DFT results

1. F6NaRe (space group R-3m, #166): r²SCAN formation enthalpy -2.5 eV per atom
2. BaO6Br2 (space group C2/c): GGA-PBEsol cell volume per atom 18 Å³ per atom [measured: volume = 17.99 Å³/atom (diffraction)]
3. ClCs3F5Rh (space group Cm, #8): r²SCAN+SOC cell volume per atom 27 Å³ per atom
4. C2In2MnMo3 (space group P3m1, #156): r²SCAN formation enthalpy -0.1 eV per atom